MACE-MPA-0 (machine-learned potential) run on La4Hf3O12 (No. 148) finished: atomic volume = 13.8 Å3/atom
SCAN run on PbFCl (No. 194), +1% [0001] uniaxial strain finished: atomic volume = 20.6 Å3/atom [measured: unstrained PbFCl (P4/nmm): volume 20.40 Å³/atom (diffraction)]
HSE06@PBE run on Cs2AgSbCl6 double perovskite (Fm-3m) finished: theoretical VBM–CBM gap = 2.18 eV
DFT (LDA) run on SbNbTe4, 2D form, uniaxial strain εyy = +1%, y in-plane and ⊥ shortest lattice vector finished: work function = 4.66 eV
PBE+D3(BJ) run on RbLuAsI (No. 160) finished: ΘD (elastic) = 181.2 K
rVV10 run on NiCu2Al (No. 216), under 6 GPa pressure finished: D(E) averaged from about 0.2 eV below to about 0.2 eV above EF = 0.404 states/eV per atom, average band velocity magnitude at EF = 8.059 10⁵ m/s
rVV10 run on GeSi7C8 (P3m1), +2% uniaxial strain along [0001] finished: reciprocal of the direction-averaged inverse hole effective mass = 0.589 m0, strain-induced change in total energy = 6.574 meV/atom, uniaxial normal stress (compression negative) = 9.596 GPa
rigid-ion Morse (force field) run on CaZnO2 (P3m1) (remark: without LO-TO splitting) finished: highest Γ-point phonon frequency = 628 cm⁻¹
rev-vdW-DF2 run on Ga2SbCl (No. 187), under 0.5 GPa pressure finished: atomic volume = 27.5 Å3/atom
SevenNet-0+D3(BJ) (machine-learned potential) run on Li6LaYBi4 (No. 10) finished: GH = 15.89 GPa, E_VRH = 42.42 GPa
GW (G0W0 from PBE) run on zinc-blende GeC, ε = +3.6% along [111], all other strain components zero finished: theoretical direct band gap = 3.301 eV
PET-OMAD-S (machine-learned potential) run on ordered Cd0.5Hg0.5S (No. 156), +1.5% biaxial strain parallel to (0001) (remark: without LO-TO splitting) finished: highest Γ-point phonon frequency = 284 cm⁻¹
DFT (LDA) run on Cu3PS4 (Pm), +1.6% biaxial strain in the (001) plane finished: theoretical VBM–CBM gap = 0.00 eV
DFT (LDA) run on Na3PSe3 (No. 198) finished: atomic volume = 23.1 Å3/atom
PBE+D3 run on rhombohedral Sb2Se3 (remark: without LO-TO splitting) finished: highest Γ-point phonon frequency = 204 cm⁻¹ [measured: Sb2Se3 (Pnma): highest zone-centre phonon 213 cm⁻¹ (at 300 K, by Raman spectroscopy, on a single crystal)]
HSE06@PBE run on ordered Ge1.5Si1.5N4 (No. 44) finished: theoretical direct band gap = 3.264 eV
DFT-PBE run on GeSSe, 2D form, uniaxial strain εyy = -1.2%, y in-plane and ⊥ shortest lattice vector finished: theoretical VBM–CBM gap = 0.00 eV
DFT-PBE run on Ru5Ga3 (Cmmm), on the lattice of Ni5Ga3 finished: average nearest-neighbour interatomic distance = 2.497 Å, mean Ru-site bond distance (CN = 12) = 2.577 Å
DFT-PBE run on Sc3AlO6 (No. 8) finished: atomic volume = 11.6 Å3/atom
DFT-PBE run on tetragonal WSi2, +2% (001) biaxial strain, out-of-plane dimension fixed finished: theoretical VBM–CBM gap = 0.00 eV [measured: WSi2 (hexagonal, P6222): band gap 0.4 eV (film, from temperature dependence of resistivity, resistivity versus temperature)]
TPSS run on PtNi5Al2 (No. 166) (remark: doubtful) finished: D(E) averaged from about 0.2 eV below to about 0.2 eV above EF = 0.766 states/eV per atom
DFT-PBE run on TaWN2 (No. 156), +1.6% biaxial strain parallel to (0001) finished: D(E) averaged from about 0.2 eV below to about 0.2 eV above EF = 0.620 states/eV per atom, strain-induced change in total energy = 5.241 meV/atom, mean in-plane stress (negative in compression) = 4.114 GPa
DFT-PBE run on MgZnSn2O6 (No. 146) finished: ρ_calc = 6.034 g/cc, average nearest-neighbour interatomic distance = 2.047 Å, cell length a = 5.326 Å, unit-cell parameter c = 14.22 Å, mean Sn-site bond distance (CN = 6) = 2.107 Å
PBE+U run on Eu2Pt6As3 (No. 141) finished: magnetic moment = 1.27 μB/atom
PW91 run on SrAl2Si2 (No. 164), -1% [0001] uniaxial strain finished: D(E) averaged from about 0.2 eV below to about 0.2 eV above EF = 0.139 states/eV per atom
rev-vdW-DF2 run on FeCoSeTe (No. 25), -2.25% biaxial strain parallel to (001) finished: atomic volume = 19.0 Å3/atom
DFT (LDA) run on CsNbWO6 (No. 74), +1.5% biaxial strain parallel to (100) finished: effective mass of electrons = 0.81 m0
HSE06@PBE run on HfSiC2 (No. 186) finished: theoretical direct band gap = 1.927 eV
HSE06@PBE run on BaGa2As2 (No. 14), -1.5% biaxial strain parallel to (010) finished: theoretical direct band gap = 1.882 eV
DFT (r2SCAN) run on TaMoSeTe3, 2D form (remark: doubtful) finished: work function = 5.06 eV
CHGNet 0.3.0 (machine-learned potential) run on WN (No. 187), at the lattice parameters of TaN finished: elastic stiffness coefficient c44 = 45.42 GPa, ν_VRH = 0.391, polycrystalline longitudinal elastic wave velocity vl = 4.271 km s⁻¹, polycrystalline transverse sound velocity = 1.807 km s⁻¹, ΘD (elastic) = 274.2 K
PW91 run on Bi2FeAlO6 (No. 146), ε = +3% along [0001], all other strain components zero finished: maximum local spin moment = 3.878 μB